First-principles data

CsKPdO2 (space group C2/m) by hybrid DFT (HSE06) (remark: without LO-TO splitting) -> highest phonon wavenumber at q = 0 (without LO–TO splitting) 535 1/cm
TiTaNi2Si2 (space group Amm2) by hybrid DFT (HSE06) -> ΔH_f -0.38 eV per atom
Al3PdZr3Si2 (space group P-62m, No. 189) by PET-OMat-S (machine-learned potential) -> average volume per atom 17.2 Å³ per atom
Cu2HgTiSSe3 (space group Cm) by DFT (r2SCAN) -> average volume per atom 22.5 Å³ per atom
LiNa3Cs2AsP (space group Pm, No. 6) by DFT (PBEsol) -> average volume per atom 30.5 Å³ per atom
Al3WTi2 (space group P2/m, No. 10) by AM05 -> electronic DOS in a window of about ±0.4 eV centered on the Fermi energy 0.593 states/eV per atom
CuLuOS (space group Cmme, No. 67) by AM05 -> hole conductivity effective mass (directional harmonic mean) 0.420 m₀
Co4ZrHf (space group F-43m, No. 216) by DFT (LDA) -> electronic DOS in a window of about ±0.2 eV centered on the Fermi energy 1.216 states/eV per atom
Al3BN3P (space group P3m1) by DFT (r2SCAN) -> ΔH_f -1.25 eV per atom
ScZrGe (space group P4/nmm) by hybrid DFT (HSE06) -> calculated energy band gap 0.00 eV
LiAlO2 (space group Pna21) by r2SCAN+D3(BJ) (remark: doubtful: it includes the strain energy of another functional's geometry) -> ΔH_f -3.05 eV per atom; vs measured: LiAlO2 (P41212): formation enthalpy = -1190 kJ/mol (298 K, Kubaschewski's thermochemical tables)
Cd4S2SeTe (space group Cm) by DFT (r2SCAN) (remark: doubtful) -> ε_s 9.9